Simulation summary

Within PBE, the (010) facet of orthorhombic TiNbS4 (space group Cmmm, No. 65) (8.4 Å film) is found to have a surface energy γ of 0.28 J/m2. Within PBEsol, an isolated sheet of Fe4Se3S (remark: doubtful) is found to have a workfunction of 4.39 eV. Within PBEsol, a Se_Sb center in hexagonal KHgSb (space group P63/mmc, No. 194) (25% Se) (remark: doubtful) is found to have a c-axis length of 9.622 Å. Within WC, monoclinic Ti5Ni2PdSi8 (space group Pm, No. 6) (remark: doubtful: it includes the strain energy of another functional's geometry) is found to have a heat of formation of -0.58 eV atom⁻¹. Within PBEsol, the (11-20) surface of Li2Mg4CoAu (space group R-3m) (9.0 Å film) is found to have a workfunction of 3.88 eV. Within PET-OMat-S (machine-learned potential), SnGe2 (space group Imm2) is found to have a mean atomic volume of 27.9 Å³ per atom. CsYCdSe3 (space group Cmcm) was studied in PET-OMat-S+D3(BJ) (machine-learned potential), where its mean atomic volume equals 30.9 Å³ per atom. Experiment gives it a volume of 30.91 Å³/atom (153 K, diffraction). Within PBEsol, cubic Ba2ZrTiO6 (space group Fm-3m, No. 225) is found to have a heat of formation of -3.34 eV atom⁻¹. Within SevenNet-0+D3(BJ) (machine-learned potential), an Al_Zn center (site 2 of 2) in trigonal HgCdZn2S4 (space group P3m1, No. 156) (1 in 8) is found to have an energy of substitution of -0.72 eV. Within B3LYP, monoclinic SnGeTeSe (space group Cm, No. 8) is found to have a calculated band gap of 1.08 eV. Within PBEsol, monoclinic HfWO5 (space group Pm, No. 6) is found to have a CBM effective mass of 0.62 mₑ. The (010) surface of PtPdSi2 (space group P21/m) (7.1 Å film) was studied in PBEsol, where its workfunction equals 4.87 eV. Within PBE, N substituting for O (site 1 of 8) in MgZnO2 (space group P3m1) (4.17% N) (remark: doubtful) is found to have a largest single-site spin moment (m_max) of 0.433 Bohr magnetons. Within PBEsol, a (010) film of SnGeO4 (about 7 Å thick (on the ordered crystal's own axes), with Se for the outermost O) is found to have a workfunction of 4.96 eV. Within PBE+D3(BJ), a sheet of Hg3AsSe3SI (space group P63mc) (3 layers) (remark: doubtful) is found to have an ionization potential of 4.82 eV. monoclinic TiSiCO6 (space group P2, No. 3) was studied in PBE, where its volumetric mass density equals 2.495 g/cm³, its ⟨dNN⟩ equals 1.514 Å, its lattice parameter along the a axis equals 4.789 Å, its lattice constant b equals 5.568 Å, its c-axis length equals 5.120 Å and its conventional unit-cell parameter β equals 116.3 degrees. Within PET-OMat-S (machine-learned potential), rhombohedral Ag4Sb4Se7S (space group R3m, No. 160) is found to have a heat of formation of -0.17 eV atom⁻¹. orthorhombic NbMo2 (space group Fmmm, No. 69) was studied in r2SCAN, where its average DOS within approximately ±0.2 eV of the Fermi level equals 0.496 states/eV per atom and its mean Fermi speed equals 8.337 10⁵ m/s. Within PBEsol, the (11-20) facet of hexagonal WP (space group P-6m2, No. 187) (9.6 Å film) is found to have a workfunction of 4.79 eV. A V_O^{0} center (next to 2 Ag and 2 Li) in tetragonal LiAgO (space group P-42m, No. 111) (24-atom cell) was studied in PBE, where its average outward movement of the atoms coordinating the defect site equals -0.077 Å and its maximum host-atom displacement equals 0.205 Å. Within PW91, orthorhombic SnSiO4 (space group Cmmm, No. 65) is found to have a calculated minimum direct energy gap of 1.997 eV. Within r2SCAN, rhombohedral TlIn (space group R-3m, No. 166) is found to have a calculated band gap of 0.00 eV. Measurements on TlIn (phase not stated) find a band gap of 0 eV (a metal, no gap). Within PBEsol0, Mg4CdCuO6 (space group P2/m) is found to have a calculated ε(lowest unoccupied) − ε(highest occupied) of 3.617 eV and a largest single-site spin moment (m_max) of 0.699 Bohr magnetons. LiF (space group Fm-3m) was studied in MS2 (remark: doubtful: it includes the strain energy of another functional's geometry), where its heat of formation equals -2.98 eV atom⁻¹. In experiments on it, the formation enthalpy is -616.9 kJ/mol (298 K, NIST-JANAF thermochemical tables).